Task: estimate the PBE+D3(BJ) result for tetragonal Mg1 Se2 (I4/mmm).
Answer: density of states within about 0.2 eV of the Fermi level 0.374 states/eV per atom and mean Fermi velocity 4.407 10⁵ m/s

Task: estimate the DFT (PBEsol) result for α-cristobalite SiO2 (P41212) (+0.75% shear strain between [110] and [001]) (remark: without LO-TO splitting).
Answer: highest zone-center phonon frequency 1177 cm-1
In experiments on unstrained SiO2 (P41212), the highest zone-centre phonon is 1196 cm⁻¹ (powder, infrared spectroscopy).

Q: What does PET-MAD-S 1.6 (machine-learned potential) give for SiGe5 (I-4m2)?
A: The formation energy is 0.00 eV/atom.

Q: What does DFT (PBE) give for ZnCdTe2 (R3m) (+2.25% biaxial strain in the (0001) plane)?
A: The volume is 33.8 Å³/atom.

Q: What does DFT (PBE) give for orthorhombic B2 Fe1 Ni1 (Pmn2$_1$) (+2.4% (001) biaxial strain)?
A: The energy relative to the unstrained cell is 12.70 meV/atom and the mean in-plane stress, positive in tension is 10.44 GPa.

Q: What does PET-OMat-S (machine-learned potential) give for trigonal C3 N3 Nb2 Zr4 (P$\bar{3}$m1) (+3.6% uniaxial deformation along [11$\bar{2}$0], cell otherwise fixed)?
A: The energy relative to the unstrained cell is 20.38 meV/atom and the uniaxial stress, positive in tension is 14.34 GPa.

Q: What does optB88-vdW give for monoclinic Al2 As1 B1 N4 (Cm)?
A: The calculated band gap is 0.82 eV.

Task: estimate the DFT (LDA) result for an ultrathin sheet of Re1 Se1 Te1 (lattice parameters set to WSeTe values).
Answer: density of states within about 0.2 eV of the Fermi level 0.349 states/eV per atom

Task: estimate the PBE+U result for V2InO5 (Pmmn).
Answer: lattice constant a 3.371 Å, lattice constant b 12.06 Å and lattice constant c 5.062 Å

Task: estimate the DFT (PBE) result for Ga2AlPAs2 (Imm2) (-1% biaxial strain in the (001) plane).
Answer: lowest optical phonon at the zone centre (negative if imaginary) 78.20 cm⁻¹

Q: What does PET-MAD-S 1.6 (machine-learned potential) give for Sc4InN5 (C2/m)?
A: The shear modulus (Hill average) is 140.1 GPa and the Young's modulus (Hill average) is 337.1 GPa.

Task: estimate the LDA (VWN) result for rutile tungsten(IV) oxide (P4$_2$/mnm) (remark: doubtful).
Answer: density of states within about 0.2 eV of the Fermi level 0.247 states/eV per atom